According to MACE-MPA-0 (machine-learned potential), monoclinic Ta3NbO10 (space group Pm) has a cell volume per atom of 14.3 Å^3/atom. According to GGA-PBE, tetragonal NbSiAs(100) (space group P4/nmm) (5.2 Å thick film) has a density of states within about 0.2 eV of the Fermi energy of 0.814 states/eV per atom. According to GGA-PBEsol, the (110) surface of CoPt3Ni2 (space group P4/mmm) (7.5 Å film) has a surface energy γ of 2.45 J/m2. According to GGA-PBEsol, hexagonal WCu5 (space group P6_322) has a density of states within about 0.4 eV of the Fermi energy of 0.654 states/eV per atom. According to r²SCAN, cubic Cs3RbCl4 (space group Im-3m) (remark: doubtful: it includes the strain energy of another functional's geometry) has a formation energy referenced to the Pm-3m phases of RbCl and CsCl of 8.455 meV per atom. According to GGA-PBEsol, trigonal SnO2 (space group P3_221) has a cell volume per atom of 16.7 Å^3/atom. Experiment gives SnO2 (P42/mnm) a volume of 11.92 Å³/atom (diffraction). At the PBE+D3(BJ) level, a 2D form of alpha-SnO (4 ML) shows a cleavage energy of 0.58 J/m2. According to GFN1-xTB (tight binding), tetragonal Si2GeC (space group P-4m2) has a Debye temperature from elastic constants of 560.2 K. According to GGA-PBEsol, trigonal Sn3SeTe2(11-20) (space group P-3m1) (8.9 Å thick film) (remark: doubtful: it includes the strain energy of another functional's geometry) has a surface energy γ of 0.39 J/m2. At the MACE-MPA-0 (machine-learned potential) level, a neutral N vacancy (next to 3 Sc and 3 Y) in YSc2AlN4 (space group R3m) (32-atom cell, from the pure elements) shows a formation enthalpy of 3.39 eV. At the LDA level, a neutral Si vacancy in GeSiS2Se2 (space group C2) (30-atom cell) shows a mean outward NN displacement Δr around the defect of -0.474 angstrom and a largest host-atom relaxation distance of 1.968 angstrom. According to AM05, monoclinic IrCoSi2(001) (space group P2_1) (18.5 Å thick film) (remark: doubtful: it includes the strain energy of another functional's geometry) has a surface energy γ of 1.83 J/m2. At the optB88-vdW level, the (010) surface of In3PAs2 (space group Imm2) (12.8 Å film) (remark: doubtful: it includes the strain energy of another functional's geometry) shows a surface energy γ of 0.60 J/m2. According to RPBE, a neutral Ga-on-Y antisite in YGa2 (space group P6/mmm) (24-atom cell, Ga-rich) (remark: doubtful: it includes the strain energy of another functional's geometry) has a formation enthalpy of 1.50 eV. According to MACE-MPA-0 (machine-learned potential), MoSi2-type Zr2Pd (space group I4/mmm) has a cell volume per atom of 20.0 Å^3/atom. Measurements on it find a volume of 19.87 Å³/atom (diffraction). At the RPBE level, the (100) surface of HfO2 (space group P42/nmc) (7.2 Å film) shows an electron affinity of 1.94 eV. When HfO2 (phase not stated) is measured, the electron affinity is 2.5 eV. According to TPSS, a slab model of the (010) surface of BaSnS2 (roughly 12 angstroms thick) has a calculated E_gap of 1.91 eV. At the GGA-PBEsol level, monoclinic AlIn2Ga9N12 (space group Cm) shows a ρ of 6.110 g/cc, a mean NN distance of 1.946 angstrom, a unit cell dimension a of 11.92 angstrom, a lattice parameter b of 9.703 angstrom, a length of lattice vector c of 5.599 angstrom and a cell angle beta (conventional cell) of 118.0 deg. According to GGA-PBEsol, rhombohedral AgCrS2(11-20) (space group R3m) (6.9 Å thick film) has an electron affinity of 4.72 eV. According to PET-OMAD-S (machine-learned potential), orthorhombic TiW2 (space group Fmmm) has a cell volume per atom of 15.7 Å^3/atom. According to PBE0, wurtzite MgTe (space group P63mc) has a calculated max. energy gap near E_F of 3.920 eV and a calculated electronic gap between occupied and empty levels of 3.920 eV. In the lab, MgTe (P63mc) shows a band gap of 3.49 eV (β, wurtzite, direct). At the HSE level, a neutral Hf-on-Ti antisite in a sheet of HfTiS4 (36-atom cell) shows an E_vac − E_VBM of 6.68 eV. According to SevenNet-0 (machine-learned potential), monoclinic YInScAlN4(010) (space group Cm) (3.5 Å thick film) has a surface energy γ of 0.95 J/m2. According to r²SCAN, rhombohedral Ru4Co3(11-20) (space group R-3m) (5.2 Å thick film) (remark: doubtful: it includes the strain energy of another functional's geometry) has a surface energy γ of 2.64 J/m2. According to GGA-PBE, the (10-10) surface of C14 Mg2Y (space group P63/mmc) (10.4 Å film) has a calculated E_gap of 0.00 eV. According to GGA-PBEsol, an Au substitutional on Pt (AuPt) (next to 2 Ag, 4 Al, 4 Cu and 2 Pt) in monoclinic Pt5AgCu3Al3 (space group P2/m) (x_Au = 10%) has a unit cell dimension a of 5.575 angstrom, a lattice parameter b of 3.591 angstrom, a length of lattice vector c of 8.756 angstrom, an average of the 12 shortest interatomic distances from the doping site of 2.733 angstrom and a ΔV_atom/V_atom of 0.776 %. At the PBE+D3(BJ) level, a 2D form of monoclinic Hf4ZrSe10 (space group C2/m) (number of layers: 1) shows an electron affinity of 5.00 eV. According to r2SCAN+D3(BJ), Sn substituting for Sb in In3As2Sb (space group I-4m2) (1 in 5) (remark: doubtful) has a total spin magnetic moment of the cell of 0.240 μ_B and a maximum site-projected spin moment of 0.055 μ_B. According to GGA-PBEsol, orthorhombic SnSiO4(110) (space group C222_1) (15.3 Å thick film) has a surface energy γ of 0.51 J/m2. According to revTPSS, monoclinic Cs3Mg3Br7Cl2 (space group C2/m) (remark: doubtful: it includes the strain energy of another functional's geometry) has a formation energy from the elements of -1.85 eV per atom. According to GGA-PBEsol, the (11-20) surface of GeSiCSn (space group R3m) (7.5 Å film) (remark: doubtful: it includes the strain energy of another functional's geometry) has a surface energy γ of 1.18 J/m2. At the GGA-PBE level, rhombohedral Al2CS(11-20) (space group R-3m) (6.4 Å thick film) shows an E_vac − E_VBM of 4.69 eV.